{"formula": "Pd1 Pt1 Si1", "sg": "#38", "case": "[100] axis strained uniaxially by +3%", "xc": "GGA-PBEsol", "calculated band-gap energy [eV]": 0.00}
{"formula": "Rb2 S4 Se1 Te1", "sg": "#1", "case": "[001] axis strained uniaxially by -1.2%", "xc": "HSE", "calculated band-gap energy [eV]": 2.08}
{"formula": "La4 O8 Pt1", "sg": "#65", "case": "in the unit cell of La4NiO8", "xc": "evGW0@r²SCAN", "calculated band-gap energy [eV]": 2.88}
{"formula": "Co1 Cu2 I4", "sg": "#42", "case": "+2.25% equibiaxial strain in (001), other strain components zero", "xc": "HSE", "calculated band-gap energy [eV]": 2.45}
{"formula": "In2 S5 Zn2", "sg": "#160", "case": "-2.25% equibiaxial strain in (11-20), other strain components zero", "xc": "HSE06+D3", "calculated band-gap energy [eV]": 1.31, "lab value": "unstrained In2 S5 Zn2 (IIIa, R3m): band gap 2.62 eV (300 K, direct, E perpendicular to c, reflection)"}
{"formula": "silver aluminium sulfide", "sg": "#160", "xc": "r²SCAN", "calculated band-gap energy [eV]": 2.17, "lab value": "AgAlS2 (I-42d): band gap 3.19 eV (the energy of the direct band-edge exciton, at 300 K, by thermoreflectance spectroscopy, on a single crystal)"}
{"formula": "beryllium sulfide", "sg": "#136", "xc": "DD-r²SCANH", "calculated band-gap energy [eV]": 4.87, "lab value": "BeS (F-43m): band gap 5.5 eV"}
{"formula": "C2H5N3O3", "sg": "#9", "case": "at p = 1 GPa", "xc": "r²SCAN+D3(BJ)", "calculated band-gap energy [eV]": 3.44}